Li$_{3}$PH$_{2}$ (space group P4mm); r2SCAN+rVV10; volume: 11 Å³/atom
rutile cobalt difluoride; r2SCAN+U; volume: 12 Å³/atom [observed: volume = 11.68 Å³/atom (diffraction)]